Hf5Al3N (space group P6_3/mcm); DFT-r2SCAN; mean ε2 of the transitions between bands from 800 to 2500 nm 30.2; mean absorption of a small sphere in water from 700 to 1350 nm 4.9 μm² per μm³; mean absorption of a small sphere in water from 400 to 700 nm 16.2 μm² per μm³
CdSn2Bi2 (space group I4/mmm); r2SCAN, intrinsic part, bands filled at 300 K; spin Hall conductivity in r2SCAN with the spin along its own flow 51 ħ/e S/cm; spin Hall conductivity in r2SCAN 151 ħ/e S/cm
AgZn2GaSe4 (space group I-42m); DFT-r2SCAN; density 5.45 g/cm³; energy above competing phases 9 meV/atom; cohesive energy 3.03 eV/atom
FeCo3Al2 (space group P-3m1); r2SCAN+rVV10; largest atomic moment 2.89 μB; magnetisation 0.88 T; size of the spin polarisation at Fermi level 38 %; lead of parallel spins over the best other order 61 meV per magnetic atom
9R-barium germanate; DFT-HSE06; calculated band gap 3.76 eV
chalcopyrite zinc silicon arsenide (space group I-42d); an optimally tuned hybrid (PBE-based); tuned share of exact exchange at short range 26.4 %; spread of the Wannier function that it's tuned on 3.43 Å²
GaAlO3 (space group Pna2_1); DFT-r2SCAN; density 5.00 g/cm³; energy above competing phases 27 meV/atom; cohesive energy 5.66 eV/atom
rubidium metaphosphate (space group P2_1/c); DFT-HSE06; calculated band gap 7.15 eV
BaMnBiF (space group P4/nmm); DFT-HSE06; calculated least direct gap 1.41 eV
Sr2CaBN3 (space group P4/mmm), (210) slab; DFT-r2SCAN; surface energy 0.76 J/m2
RbV3O8 (space group P21/m); DFT-r2SCAN; net magnetic moment 0.00 μB/atom
Zr4InN2 (space group Cmcm); DFT-r2SCAN; formation energy -1.23 eV/atom
Ti4NbN4 (space group I4/m); DFT-PBEsol; density 6.01 g/cm³; energy above competing phases 27 meV/atom; states at Fermi level 0.49 per eV per atom
post-titanite CaGe2O5, (201) slab; DFT-r2SCAN; surface energy 1.08 J/m2
low cordierite Mg2Al4Si5O18; DFT-r2SCAN; volume 13.4 Å³/atom; vs observed: volume = 13.37 Å³/atom (diffraction)
Na4Ge2Te5 (space group P-1), (101) slab; DFT-r2SCAN; surface energy 0.21 J/m2
A-type praseodymium sesquioxide (space group P-3m1); r2SCAN+rVV10; formation energy -3.64 eV/atom; vs observed: formation enthalpy = -3.752 eV/atom (powder, 298.15 K, assessed solution calorimetry)
La2NiRhO6 (space group P2_1/c); DFT-r2SCAN; net magnetic moment 0.00 μB/atom
CsHgI3 (space group C2/m); r2SCAN+rVV10; volume 45.4 Å³/atom
lithium metagermanate (space group Cmc2_1); DFT-r2SCAN; shear modulus 45 GPa; Young's modulus 112 GPa
Ba4Nb2O9 (space group P-3c1); DFT-r2SCAN; static dielectric constant 22.1
calcium-ferrite-type CaGa2O4 (space group Pnma), (101) surface; DFT-r2SCAN; surface energy 1.37 J/m2
SbSiTe3 (space group R-3); DD-RSH-CAM with spin-orbit coupling; calculated band gap 0.68 eV; vs observed: band gap = 0.6 eV (powder, optical absorption edge)
BaGa2As2 (space group P2_1/c); DFT-HSE06; calculated band gap 1.75 eV
Ti2NbBi (space group P4_2/mmc); DFT (LDA); volume 17.8 Å³/atom
Ba2CdAs2 (space group Cmc2_1); HSE06+D3; net magnetic moment 0.00 μB/atom
LaHfRh (space group I4/mmm); DFT-r2SCAN; volume 24.1 Å³/atom
strontium orthovanadate (space group R-3m), (10-11) slab; DFT-r2SCAN; ionization energy 4.96 eV
Ga11Se16 (space group P-4m2), (211) slab; DFT-r2SCAN; surface energy 0.18 J/m2
Zr3SiC (space group Cmcm); DFT-r2SCAN; resistivity at 300 K of a square wire 8 nm wide in r2SCAN, with any correction for spin-orbit coupling 25.7 μΩ cm; Drude lifetime of the electrons at 300 K in r2SCAN, with any correction for spin-orbit coupling 10.6 fs; phonon-limited resistivity at 77 K by Ziman's formula in r2SCAN, with any correction for spin-orbit coupling 3.57 μΩ cm; plasma energy in r2SCAN 3.81 eV; rise of the phonon-limited resistivity with temperature at 300 K in r2SCAN, with any correction for spin-orbit coupling 0.398 % per K; ratio of the highest to the lowest resistivity by direction in r2SCAN, with any correction for spin-orbit coupling 2.80
LuAP perovskite, temperature: 300, mass of: O, mass: 4.0; Boltzmann equation in r2SCAN, with O's mass set to 4; share of the lattice thermal conductivity that is tunnelling between modes at 300 K by the Boltzmann equation in r2SCAN, with one element's mass changed 1.47 %; share of the heat-carrying phonons' scattering that is by four-phonon collisions at 300 K by the Boltzmann equation in r2SCAN, with one element's mass changed 8.5 %; free path beyond which half of the heat is carried at 300 K by the Boltzmann equation in r2SCAN, with one element's mass changed 122.3 nm; lattice thermal conductivity along a at 300 K by the Boltzmann equation in r2SCAN, with one element's mass changed 20.58 W/(m K); lattice thermal conductivity along b at 300 K by the Boltzmann equation in r2SCAN, with one element's mass changed 21.87 W/(m K); lattice thermal conductivity along c at 300 K by the Boltzmann equation in r2SCAN, with one element's mass changed 23.23 W/(m K)
α-copper metavanadate (space group P-1), temperature: 300; Boltzmann equation in PET-OMat, on a structure that the potential relaxed and DFT didn't (remark: without scattering by spins); mean lattice thermal conductivity at 300 K by the Boltzmann equation in a learned potential 3.94 W/(m K); lattice thermal conductivity in its best direction at 300 K by the Boltzmann equation in a learned potential 5.46 W/(m K); lattice thermal conductivity in its worst direction at 300 K by the Boltzmann equation in a learned potential 2.24 W/(m K); ratio of the best direction's lattice thermal conductivity to the worst's at 300 K by the Boltzmann equation in a learned potential 2.44; mean lattice thermal conductivity with one isotope of each element at 300 K by the Boltzmann equation in a learned potential 3.95 W/(m K); lattice thermal conductivity along a at 300 K by the Boltzmann equation in a learned potential 5.16 W/(m K)